Simulation summary

| compound | symmetry | measured | functional | V/N [Å^3/atom] |
|---|---|---|---|---|
| Zr2Ru3Bi2 | R3m | - | r2SCAN | 19.3 |
| K2Li2HfS4 | C2/m | - | r2SCAN | 21.3 |
| LiPrGe2 | Pnma | volume 20.54 Å³/atom (200 K, diffraction) | r2SCAN | 21.0 |
| Ca2Bi10O17 | Cm | - | r2SCAN+rVV10 | 17.2 |
| Li2SrI4 | C2/m | - | r2SCAN+rVV10 | 38.0 |
| Sr8P5I | I-4 | - | r2SCAN+rVV10 | 29.2 |
| Cs3NdDy2Te6 | C2/m | - | r2SCAN+rVV10 | 39.5 |
| Hf5AgSn3 | P63/mcm | - | r2SCAN | 21.0 |
| Sc2CoIr5B2 | P4/mbm | - | r2SCAN | 13.2 |
| LaCuF6 | R-3m | - | r2SCAN | 12.0 |
| La2AgAu | P2_1/m | - | r2SCAN | 28.2 |
| Ca2Zn2Ga | C2/c | - | r2SCAN | 22.2 |
| ordered CrSeI0.5Cl0.5 | Pmm2 | - | r2SCAN+rVV10 | 24.3 |
| La2Ir2Ga | Immm | - | r2SCAN | 22.2 |
| LaMnB4 | Pbam | - | r2SCAN | 11.0 |
| Ce5Am3N8 | R-3m | - | r2SCAN | 16.1 |